Simulation summary

Calculations on AlGaS2Te (space group Imm2) (1 + 1 superlattice) with PBEsol yield a bulk modulus K of 28 GPa.
Calculations on Zr2PtCo3Si2Ge2 (space group Pm) (2 + 2 superlattice) with MACE-MPA-0 (machine-learned potential) yield a cell volume per atom of 15 A^3/atom.
With HISS, we obtain for FeReAu2Ga4 (space group P2/m) (2 + 2 superlattice) a calculated band gap of 0.0 eV.
With LDA, we obtain for Ti2TaNbC3 (space group Cm) (1 + 1 superlattice) a density of states N(E) averaged over approximately E_F ± 0.4 eV of 0.389 states/eV per atom.
With LDA, we obtain for TaFeNi2 (space group P4/mmm) a density of states N(E) averaged over approximately E_F ± 0.4 eV of 0.924 states/eV per atom, a spin polarization around the Fermi energy of -21.68 %, a maximum atom-resolved spin moment of 0.418 μB, a MAE (positive for easy axis) of 0.006 meV atom⁻¹, a uniaxial magnetocrystalline anisotropy constant K_u (positive for easy axis) of 0.090 MJ/m³ and a μ_orb of the most magnetic element of 0.026 μB.
With r2SCAN, we obtain for Mg2C3 (space group C2/m) a calculated band gap of 1.9 eV.
With PET-OMat-S (machine-learned potential), we obtain for Hf2Ni8AgHg (space group P-4m2) (1 + 1 superlattice) a VRH shear modulus G of 81.81 GPa, a Young's modulus (Voigt–Reuss–Hill average) of 212.3 GPa, a Poisson's ratio (Hill) of 0.297, a polycrystalline P-wave velocity of 4.906 km s⁻¹, a speed of sound (shear waves, polycrystal) of 2.634 km s⁻¹ and a Debye temperature derived from elastic moduli of 369.4 K.
With HSE06, we obtain for CoRuCuAl2 (space group Pmn2_1) (2 + 2 superlattice) a density of states N(E) averaged over approximately E_F ± 0.4 eV of 0.260 states/eV per atom, a spin polarization around the Fermi energy of -11.61 % and a maximum atom-resolved spin moment of 1.738 μB.
In the lab, HgTe (F-43m) shows a shear modulus of 14.7 GPa and a Young's modulus of 39.4 GPa (290 K, Hill average from single-crystal stiffnesses). With PBEsol, we obtain for wurtzite HgTe a VRH shear modulus G of 13.69 GPa, a Young's modulus (Voigt–Reuss–Hill average) of 37.01 GPa, a C11 of 60.97 GPa, a C12 of 35.55 GPa, a C13 of 27.00 GPa and a C33 of 72.58 GPa.
With MGGAC, we obtain for Sc3InSe3S3 (space group R3) (1 + 1 superlattice) a reciprocal of the direction-averaged inverse hole effective mass of 0.634 m_e.
With rMS-RPBEl, we obtain for LuScCu2Si2 (space group P-3m1) (1 + 1 superlattice) (remark: doubtful: it includes the strain energy of another functional's geometry) a heat of formation of -0.6 eV atom⁻¹.
Calculations on TaMoRu2Si2 (space group Pmm2) (1 + 1 superlattice) with mBEEF yield a heat of formation of -0.4 eV atom⁻¹.